Computed values

We ran PBEsol on rhombohedral ordered IrSbTe<sub>0.25</sub>Se<sub>0.75</sub> [R3] and found that its m<sub>e</sub>* is 0.76 mₑ.
When Sc2CoIn [P4/mmm] (-1.5% biaxial strain in the (100) plane) is calculated with r2SCAN, the c-axis lattice parameter is 6.998 Å, the mass density is 5.844 g cm⁻³, the average nearest-neighbor distance is 2.830 Å, the shortest Sc–neighbor distance in the first coordination shell is 2.752 Å, the distance from scandium to the furthest atom in its first coordination sphere is 3.316 Å and the perpendicular strain ε<sub>⊥</sub> along the (100) normal is 1.172 %.
We ran PBEsol on hexagonal Nb<sub>4</sub>GeC<sub>2</sub>Sb [P-6m2] and found that its stiffness matrix element C33 is 280.2 GPa, its stiffness matrix element C44 is 132.4 GPa, its ν<sub>VRH</sub> is 0.298, its polycrystalline P-wave velocity is 6.189 km/s, its transverse elastic wave velocity in the polycrystal is 3.318 km/s and its Debye temperature from elastic wave velocities is 449.4 K.
When hexagonal Ti<sub>3</sub>ZnGa<sub>3</sub>Ge<sub>2</sub> (titanium zinc gallium germanide) [P-62m] is calculated with MACE-MPA-0 (machine-learned potential), the V/N is 15.9 A^3/atom.
When monoclinic MgHg<sub>2</sub>S<sub>3</sub> (magnesium mercury sulfide) [Cc] (+2.4% uniaxial strain along [010]) is calculated with PBEsol, the elastic strain energy is 2.017 meV atom⁻¹ and the uniaxial stress (tension positive) is 1.115 GPa.
We ran HISS on tetragonal MgCu<sub>2</sub>GeTe<sub>4</sub> [I-42m] (at 2 GPa) and found that its V/N is 27.4 A^3/atom.
When Li2Al2SiGe [P-4m2] is calculated with PBEsol, the V/N is 17.3 A^3/atom.
When trigonal lithium hafnium chloride (Li<sub>2</sub>HfCl<sub>6</sub>) [P-31m] is calculated with r2SCAN+D3(BJ), the V/N is 22.3 A^3/atom.
When delta′-NbN [P63/mmc] (-0.75% uniaxial strain along [1-100]) is calculated with PBEsol, the V/N is 10.4 A^3/atom. Experiment gives unstrained NbN (P63/mmc) a volume of 10.55 Å³/atom (diffraction).
When tetragonal CsMg<sub>4</sub>Sb<sub>3</sub> (cesium magnesium antimonide) [P4/mmm] (at 2 GPa) is calculated with MACE-MPA-0 (machine-learned potential), the V/N is 30.6 A^3/atom.
When tetragonal gold(III) phosphate (AuPO<sub>4</sub>) [I-4] is calculated with HSE06, the V/N is 12.7 A^3/atom.
We ran PBEsol on orthorhombic Ni<sub>5</sub>Ge (nickel germanide) [Cmmm] and found that its V/N is 10.7 A^3/atom.
When tetragonal Ti<sub>4</sub>Zr<sub>3</sub>VGe<sub>4</sub> (titanium zirconium vanadium germanide) [I-42m] is calculated with PET-MAD-S 1.6 (machine-learned potential), the transverse elastic wave velocity in the polycrystal is 2.298 km/s and the Debye temperature from elastic wave velocities is 295.8 K.
When orthorhombic Al<sub>2</sub>ZrO<sub>5</sub> (aluminum zirconium oxide) [Cmcm] (+1% biaxial strain in the (001) plane) is calculated with GW (G0W0 from r2SCAN), the theoretical direct gap E<sub>g</sub>,dir is 7.202 eV.
We ran r2SCAN on cubic LaAu<sub>5</sub> intermetallic [F-43m] and found that its mass density is 15.25 g cm⁻³, its average nearest-neighbor distance is 2.936 Å, its length of lattice vector a is 7.881 Å and its average La-site bond length (16 nearest neighbors) is 3.305 Å.
When hexagonal Mn<sub>3</sub>Pb intermetallic [P6<sub>3</sub>/mmc] is calculated with MACE-MPA-0 (machine-learned potential) (remark: without LO-TO splitting), the ω<sub>max</sub>(Γ) is 159 cm-1.